ZnK₂Te₂ [I4/mmm] was studied in HSE06, where its calculated direct gap E_g^dir equals 3.42 eV. In experiments on ZnK2Te2 (Ibam), the band gap is 3.0 eV (powder, optical).